Computed values

W8Pt in I4/mmm, under 12 GPa; GAM; atomic volume: 15.4 Å3/atom
argon in Im-3m, under 2 GPa; optB86b-vdW (remark: doubtful); harmonic mean of the directional hole effective masses: 1.849 m_0
Sn4Zn2Se5Te in P3m1; r²SCAN (remark: doubtful: the gap is so narrow that the bands may be inverted); harmonic mean of the directional hole effective masses: 0.380 m_0
Li3MgCd4 in P-4m2; GGA-PBEsol; mean density of states in a window of roughly ±0.2 eV centred on EF: 0.273 states/eV per atom
Pt2VMo2Se10 in P-3m1; rVV10; net magnetic moment μ: 0.08 μB/atom
La2Rh3Zn in R-3m; GGA-PBEsol; heat of formation: -0.68 eV atom⁻¹
YLuTi2O6 in P-3m1; PBEsol+DMFT; long-time d-shell moment in the paramagnet (maximum over sites): 0.577 μB; largest instantaneous d-electron local moment: 1.358 μB; quasiparticle mass enhancement: 2.062
Mg2Sb2O7 in C2/m; B3LYP; calculated direct band gap: 4.331 eV
PbB2Se4 in I422; GGA-PBEsol; C33: 132.8 GPa; C44: 23.33 GPa; Poisson's ratio (Voigt–Reuss–Hill average): 0.273; longitudinal wave speed cL in a polycrystal: 3.612 km s⁻¹; polycrystalline shear wave velocity: 2.018 km s⁻¹; Debye temperature from elastic wave velocities: 240.7 K
TaCo4Ga3 in I4/mmm; GGA-PBEsol; atomic volume: 12.1 Å3/atom
mercury chromite in I4_1/amd, (100)-plane biaxial strain: -2%; HSE; calculated electronic band gap: 2.74 eV
Y2GaAlN4 in C2/m; PET-OMat-S+D3(BJ) (machine-learned potential); incompressibility: 182 GPa
germanium in P6_3/mmc; SCAN; mean density of states in a window of roughly ±0.2 eV centred on EF: 0.421 states/eV per atom; Fermi velocity averaged over the Fermi surface: 13.31 10⁵ m/s
Pd2Co3Pt2Ni in I-4m2, (100)-plane biaxial strain: -0.75%; PET-OMat-S (machine-learned potential); ΔE vs. the undeformed cell: 1.074 meV atom⁻¹; mean in-plane stress σ∥ (positive = tensile): -1.773 GPa
MoCo7 in Pmmm; r²SCAN; net magnetic moment μ: 1.56 μB/atom
CrMnPt4Al2 in P4/mmm; WC (remark: not the ground state); net magnetic moment μ: 0.93 μB/atom
Ga2F3 in C2/m; r²SCAN; atomic volume: 14.2 Å3/atom
MgZnSSe in Pm, +0.8% biaxial strain in the (001) plane; r²SCAN; ΔE vs. the undeformed cell: 0.906 meV atom⁻¹; mean in-plane stress σ∥ (positive = tensile): 0.852 GPa
enargite-type copper selenophosphate, uniaxial [100] strain of +1%; r²SCAN; lattice parameter a: 7.751 angstrom; b lattice parameter: 6.639 angstrom; unit-cell edge length c: 6.368 angstrom; volumetric mass density: 5.447 g/cm^3; ⟨dNN⟩: 2.316 angstrom; shortest P–neighbor distance in the first coordination shell: 2.260 angstrom [expt.: Cu3PSe4 (Pmn21): a = 7.685, b = 6.656, c = 6.377 Å (diffraction, on the paper's own axes)]
SnTi3C2Se2 in P3m1; SevenNet-0 (machine-learned potential); atomic volume: 15.4 Å3/atom
Cd3Mg2SSe4 in R3m; r²SCAN; conduction-band effective mass: 0.17 m_0
MgZn4Se4Te in Imm2, (001)-plane biaxial strain: -1.2%; GGA-PBEsol; conduction-band effective mass: 0.11 m_0
Al6VCrMn8 in I4/mmm; PET-OMat-S (machine-learned potential); heat of formation: -0.26 eV atom⁻¹
C6H11NS5 in P1; HSE06+BSE; Eb (lowest direct exciton): 2.171 eV